We ran HSE06 hybrid DFT on B1 scandium nitride (biaxially strained by +1.5% in the (110) plane) (remark: without LO-TO splitting) and found that its highest-frequency Γ mode without LO–TO splitting is 300 1/cm. Experiment gives ScN (Fm-3m) a highest zone-centre phonon of 340.7 cm⁻¹ (film, spectroscopic ellipsometry). We ran r2SCAN meta-GGA on trigonal Cd5HgS4Se2 [#164] (remark: without LO-TO splitting) and found that its highest-frequency Γ mode without LO–TO splitting is 258 1/cm. When tetragonal Mo2PtRh [#139] is calculated with HSE06 hybrid DFT (remark: without LO-TO splitting), the highest-frequency Γ mode without LO–TO splitting is 230 1/cm. We ran GGA-PBEsol on monoclinic ScY2AlO6 [#12] (remark: without LO-TO splitting) and found that its highest-frequency Γ mode without LO–TO splitting is 724 1/cm.